DFT results

Within DFT-r2SCAN, Mg₅CdO₆ (space group #38) is found to have a density of 3.871 g/cm³, a mean distance to the nearest neighbour of 2.015 Å, a lattice constant a of 4.314 Å, a lattice constant b of 3.523 Å, a lattice constant c of 18.63 Å and a mean distance from the Cd site to its 5 nearest neighbours of 2.191 Å.
ordered In₀.₄Ga₀.₆Sb (space group #160) was studied in DFT-r2SCAN, where its density equals 5.542 g/cm³, its mean distance to the nearest neighbour equals 2.700 Å, its lattice constant a equals 4.457 Å, its lattice constant c equals 54.73 Å and its mean distance from the Sb site to its 4 nearest neighbours equals 2.733 Å.
Within DFT-r2SCAN, Li2Na2HfTe4 (space group C222) is found to have a density of 2.590 g/cm³, a mean distance to the nearest neighbour of 2.741 Å, a lattice constant a of 7.643 Å, a lattice constant b of 16.14 Å, a lattice constant c of 7.785 Å and a mean distance from the Li site to its 14 nearest neighbours of 4.634 Å.
Within r2SCAN+rVV10, ScGe2InSe5 (space group P3m1) is found to have a density of 5.253 g/cm³, a mean distance to the nearest neighbour of 2.630 Å, a lattice constant a of 3.841 Å, a lattice constant c of 17.31 Å and a mean distance from the In site to its 6 nearest neighbours of 2.788 Å.
Within DFT-r2SCAN, ZrTiSi2O8 (space group I-4m2) is found to have a density of 4.315 g/cm³, a mean distance to the nearest neighbour of 1.697 Å, a lattice constant a of 6.474 Å, a lattice constant c of 5.936 Å, a mean distance from Zr to its 8 nearest neighbours of 2.183 Å and a mean distance from Ti to its 8 nearest neighbours of 2.126 Å.
Within DFT-PBEsol, MgCN₂ (space group #122) is found to have a density of 1.924 g/cm³, a mean distance to the nearest neighbour of 1.432 Å, a lattice constant a of 8.919 Å, a lattice constant c of 5.584 Å and a mean distance from the Mg site to its 4 nearest neighbours of 2.061 Å.
Within DFT-r2SCAN, ReMo2Mn (space group F-43m) (remark: not the ground state; doubtful) is found to have a density of 12.15 g/cm³, a mean distance to the nearest neighbour of 2.678 Å, a lattice constant a of 6.186 Å and a mean distance from the Re site to its 8 nearest neighbours of 2.678 Å.
Within DFT-r2SCAN, LaAg₄In₂ (space group #139) is found to have a density of 8.887 g/cm³, a mean distance to the nearest neighbour of 2.853 Å, a lattice constant a of 7.215 Å, a lattice constant c of 5.743 Å and a mean distance from the Ag site to its 9 nearest neighbours of 2.982 Å.
Sr₃TiSn₂O₉ (space group #164) was studied in DFT-r2SCAN, where its density equals 5.943 g/cm³, its mean distance to the nearest neighbour equals 2.150 Å, its lattice constant a equals 5.669 Å, its lattice constant c equals 6.948 Å and its mean distance from Sr to its 12 nearest neighbours equals 2.836 Å.
Within DFT-r2SCAN, ZnTe (space group #160) is found to have a density of 5.604 g/cm³, a mean distance to the nearest neighbour of 2.647 Å, a lattice constant a of 4.316 Å, a lattice constant c of 53.18 Å and a mean distance from the Te site to its 4 nearest neighbours of 2.648 Å. As measured, ZnTe (cubic, F-43m) has a density of 5.636 g/cm³ (single crystal, 298 K).
Cs4Na4PoTe3 (space group I4mm) was studied in DFT-HSE06, where its density equals 4.064 g/cm³, its mean distance to the nearest neighbour equals 3.438 Å, its lattice constant a equals 7.576 Å, its lattice constant c equals 17.30 Å, its mean distance from Po to its 4 nearest neighbours equals 3.237 Å and its mean distance from Te to its 4 nearest neighbours equals 3.177 Å.
MgP₂ (space group #33) was studied in DFT-r2SCAN, where its density equals 2.067 g/cm³, its mean distance to the nearest neighbour equals 2.296 Å, its lattice constant b equals 5.370 Å, its lattice constant c equals 5.242 Å and its mean distance from the Mg site to its 4 nearest neighbours equals 2.570 Å.
Within DFT-r2SCAN, Ca4NSbTe (space group Cmcm) is found to have a density of 3.855 g/cm³, a mean distance to the nearest neighbour of 2.653 Å, a lattice constant a of 6.765 Å, a lattice constant b of 15.94 Å, a lattice constant c of 6.769 Å and a mean distance from the Sb site to its 9 nearest neighbours of 3.324 Å.
ScLu₂AlO₆ (space group #12) was studied in DFT-HSE06, where its density equals 7.718 g/cm³, its mean distance to the nearest neighbour equals 1.978 Å, its lattice constant a equals 9.295 Å, its lattice constant b equals 5.374 Å, its lattice constant c equals 5.324 Å and its β of the conventional cell equals 123.1 °.
Within DFT-r2SCAN, HfSiGe₂O₈ (space group #12) is found to have a density of 6.880 g/cm³, a mean distance to the nearest neighbour of 1.843 Å, a lattice constant a of 8.776 Å, a lattice constant b of 5.899 Å, a lattice constant c of 4.476 Å and a β of the conventional cell of 91.74 °.
Within rVV10, TaTi3S4Se4 (space group P3m1) is found to have a density of 5.016 g/cm³, a mean distance to the nearest neighbour of 2.543 Å, a lattice constant a of 3.447 Å, a lattice constant c of 24.72 Å and a mean distance from the Ti site to its 6 nearest neighbours of 2.517 Å.
Hg₄ZnS₂Te₃ (space group #160) was studied in DFT-r2SCAN, where its density equals 7.237 g/cm³, its mean distance to the nearest neighbour equals 2.641 Å, its lattice constant a equals 4.399 Å, its lattice constant c equals 53.99 Å and its mean distance from the Hg site to its 4 nearest neighbours equals 2.710 Å.
Within r2SCAN+rVV10, RuSF (space group #156) is found to have a density of 5.546 g/cm³, a mean distance to the nearest neighbour of 2.233 Å, a lattice constant a of 3.391 Å, a lattice constant c of 4.573 Å and a mean distance from the Ru site to its 6 nearest neighbours of 2.247 Å.
BaMgCu2Al2 (space group P-3m1) was studied in DFT-r2SCAN, where its density equals 4.388 g/cm³, its mean distance to the nearest neighbour equals 2.752 Å, its lattice constant a equals 4.371 Å, its lattice constant c equals 7.838 Å and its mean distance from the Cu site to its 7 nearest neighbours equals 2.655 Å.
Within DFT-r2SCAN, Y₃Zr₃Sb₅As (space group #8) is found to have a density of 6.442 g/cm³, a mean distance to the nearest neighbour of 2.868 Å, a lattice constant a of 7.272 Å, a lattice constant b of 12.55 Å, a lattice constant c of 7.325 Å and a β of the conventional cell of 109.3 °.
Ca2LaO2 (space group R-3m) was studied in r2SCAN+D3(BJ), where its density equals 4.306 g/cm³, its mean distance to the nearest neighbour equals 2.396 Å, its lattice constant a equals 3.483 Å, its lattice constant c equals 27.65 Å and its mean distance from the O site to its 6 nearest neighbours equals 2.485 Å.
Within DFT-r2SCAN, Rb₂AsCl₅ (space group #107) is found to have a density of 2.802 g/cm³, a mean distance to the nearest neighbour of 2.665 Å, a lattice constant a of 7.506 Å, a lattice constant c of 8.901 Å and a mean distance from the Cl site to its first shell of neighbours of 2.439 Å.
Within rVV10, MnFeSe₂ (space group #115) (remark: doubtful: the run may have ended in a false, metastable or unconverged electronic or spin state) is found to have a density of 5.913 g/cm³, a mean distance to the nearest neighbour of 2.413 Å, a lattice constant a of 3.583 Å, a lattice constant c of 5.879 Å and a mean distance from the Se site to its 4 nearest neighbours of 2.413 Å.
Li₃SeO₄F (space group #215) was studied in DFT-HSE06, where its density equals 3.005 g/cm³, its mean distance to the nearest neighbour equals 1.893 Å, its lattice constant a equals 4.657 Å and its mean distance from the Li site to its 6 nearest neighbours equals 2.224 Å.
Within DFT-r2SCAN, TaBiO5 (space group C2/c) is found to have a density of 6.546 g/cm³, a mean distance to the nearest neighbour of 1.904 Å, a lattice constant a of 7.222 Å, a lattice constant b of 9.465 Å, a lattice constant c of 7.536 Å and a β of the conventional cell of 112.2 °.
Within DFT-r2SCAN, Hg₃BeSeTe₃ (space group #25) is found to have a density of 7.332 g/cm³, a mean distance to the nearest neighbour of 2.577 Å, a lattice constant a of 4.389 Å, a lattice constant b of 8.773 Å, a lattice constant c of 6.309 Å and a mean distance from the Be site to its 4 nearest neighbours of 2.493 Å.
Within DFT-r2SCAN, SrPt₄O₈ (space group #166) is found to have a density of 8.158 g/cm³, a mean distance to the nearest neighbour of 2.098 Å, a lattice constant a of 6.377 Å, a lattice constant c of 17.27 Å and a mean distance from the Pt site to its 6 nearest neighbours of 2.082 Å.
Within DFT-r2SCAN, MoAgNi₂ (space group #25) is found to have a density of 10.07 g/cm³, a mean distance to the nearest neighbour of 2.582 Å, a lattice constant a of 2.616 Å, a lattice constant b of 4.399 Å, a lattice constant c of 4.602 Å and a mean distance from the Ag site to its 12 nearest neighbours of 2.666 Å.
Within DFT-r2SCAN, Fr₆Se₂IBr (space group #187) is found to have a density of 4.761 g/cm³, a mean distance to the nearest neighbour of 3.619 Å, a lattice constant a of 8.698 Å, a lattice constant c of 9.066 Å and a mean distance from the Se site to its 6 nearest neighbours of 3.436 Å.
Within DFT-r2SCAN, La₃AuN₃ (space group #123) is found to have a density of 8.425 g/cm³, a mean distance to the nearest neighbour of 2.344 Å, a lattice constant a of 3.767 Å, a lattice constant c of 9.107 Å and a mean distance from the Au site to its 2 nearest neighbours of 2.093 Å.
Within DFT-r2SCAN, BaHfN₂ (space group #129) is found to have a density of 7.966 g/cm³, a mean distance to the nearest neighbour of 2.229 Å, a lattice constant a of 4.132 Å, a lattice constant c of 8.395 Å and a mean distance from the Hf site to its 5 nearest neighbours of 2.145 Å. As measured, it has a = 4.128, c = 8.382 Å (powder, diffraction).
Within DFT-r2SCAN, Ti₄SbN₂S (space group #187) is found to have a density of 5.822 g/cm³, a mean distance to the nearest neighbour of 2.264 Å, a lattice constant a of 3.226 Å, a lattice constant c of 11.82 Å and a mean distance from the Sb site to its 6 nearest neighbours of 2.852 Å.